Simulation summary

r2SCANh predicts that GaTi2TaO8 (space group P21/m) has a cell volume per atom of 10.6 Å^3/atom. r2SCAN+rVV10 predicts that InGaGeTe (space group Pmma) has a cell volume per atom of 29.5 Å^3/atom. r2SCAN+U predicts that KFe5Ti5F36 (space group P2/m) has a cell volume per atom of 15.1 Å^3/atom. r2SCAN+U predicts that YNiO(BO3) (space group Pnma) has a cell volume per atom of 11.2 Å^3/atom. DFT (r2SCAN) predicts that CaSc$_2$Ni (space group Pmc2$_1$) has a cell volume per atom of 24.9 Å^3/atom. DFT (r2SCAN) predicts that NbOF (space group P$\bar{1}$) has a cell volume per atom of 13.7 Å^3/atom. DFT (r2SCAN) gives Lu4Zr2MnCo9Si2 (space group P-3m1) a cell volume per atom of 14.5 Å^3/atom. DFT (r2SCAN) predicts that Sr3WP4 (space group R3c) has a cell volume per atom of 26.5 Å^3/atom. DFT (r2SCAN) predicts that Ca2TiSe4 (space group Immm) has a cell volume per atom of 23.8 Å^3/atom. r2SCAN+rVV10 predicts that Ir$_2$SiO$_7$ (space group P2) has a cell volume per atom of 11.4 Å^3/atom. hybrid DFT (HSE06) predicts that Li6MnO4 (space group P42/nmc) has a cell volume per atom of 9.1 Å^3/atom. r2SCAN+U predicts that Al$_2$WO$_6$ (space group Pbcn) has a cell volume per atom of 9.7 Å^3/atom. r2SCAN+rVV10 gives Cu$_3$Nb$_2$N$_3$S (space group P1) a cell volume per atom of 11.9 Å^3/atom. DFT (r2SCAN) gives MnCo2Ga8 (space group Cmmm) a cell volume per atom of 16.2 Å^3/atom. Measurements on Ba2OTe (P4/nmm) find a volume of 31.49 Å³/atom (200 K, diffraction). DFT (r2SCAN) gives Ba$_2$OTe (space group Cmcm) a cell volume per atom of 33.8 Å^3/atom. DFT (r2SCAN) gives Ca2Sc2O5 (space group Pnma) a cell volume per atom of 13.6 Å^3/atom.